Simulation summary

## ZrAg8 (I4/mmm, tetragonal)
GFN1-xTB (tight binding) results
lowest zone-centre optic mode frequency (negative when imaginary): 76.31 cm⁻¹

## In2Al5As6Bi (R3m, rhombohedral)
PBEsol results
theoretical E_gap: 0.00 eV

## Ga3Np (P4/mmm, tetragonal), +2.25% [110] uniaxial strain
PBEsol results
remark: not the ground state
magnetic moment per atom: 0.00 μB/atom

## AgCrP2S6 (P2/c)
LDA results
remark: not the ground state
maximum local spin moment: 2.971 Bohr magnetons

## C7H4F2Se (P2_1/m, monoclinic), under 0.5 GPa pressure
HSE06+D3 results
lowest zone-centre optic mode frequency (negative when imaginary): 24.93 cm⁻¹

## Hf3Ge2 (P4/mbm, tetragonal)
MS-PBEl results
theoretical E_gap: 0.00 eV
observed: band gap 0 eV (metallic, no gap)

## InCuAg2 (P3m1, trigonal)
PET-MAD-S 1.6 (machine-learned potential) results
second-order elastic constant C44: 40.33 GPa
Poisson's ratio (Voigt–Reuss–Hill average): 0.352
aggregate compressional wave velocity V_P: 3.549 km s⁻¹
isotropic aggregate V_S: 1.694 km s⁻¹
Debye temperature (elastic): 218.8 K

## CuSr2F6 (Cmce, orthorhombic)
PET-OMat-S (machine-learned potential) results
cell volume per atom: 15.5 A^3/atom
observed: volume 14.88 Å³/atom (diffraction)

## PtNbS4 (P2/m, monoclinic)
GFN1-xTB (tight binding) results
remark: doubtful: it relaxed to a cell whose proportions differ from the given one's by over 8%
DOS near E_F (about ±0.2 eV): 0.958 states/eV per atom

## Pt7Co (Fm-3m, cubic), biaxially strained by -2% in the (001) plane
PBEsol results
remark: doubtful
magnetic moment per atom: 0.47 μB/atom

## Sn2GeC5 (Imm2, orthorhombic)
r²SCAN results
theoretical E_gap: 0.00 eV

## Ru3Mn (Pmmn, orthorhombic), biaxially strained by -2.4% in the (001) plane
r²SCAN results
DOS near E_F (about ±0.2 eV): 0.847 states/eV per atom
ΔE vs. the undeformed cell: 32.62 meV per atom
average in-plane stress (tensile positive): -17.59 GPa